DFT results

When unstrained CuInS2 (I-42d) is measured, the highest zone-centre phonon is 328 cm⁻¹ (infrared spectroscopy). With DFT-LDA, we obtain for CuAu-ordered CuInS2 [P-4m2] (+3% biaxial strain in the (110) plane, other dimensions held) (remark: without LO-TO splitting) an ω_max(Γ) of 289 1/cm.
Calculations on hexagonal Ta5Zn [P-62m] with GGA-PBEsol (remark: without LO-TO splitting) yield an ω_max(Γ) of 184 1/cm.
Calculations on rhombohedral CaPdH2 [R-3m] with r²SCAN (remark: without LO-TO splitting) yield an ω_max(Γ) of 1887 1/cm.
With SevenNet-l3i5 (machine-learned potential), we obtain for tetragonal Fe2Ni3Au [P4/mmm] (using the Fe2Ni3Cu cell parameters) (remark: without LO-TO splitting) an ω_max(Γ) of 372 1/cm.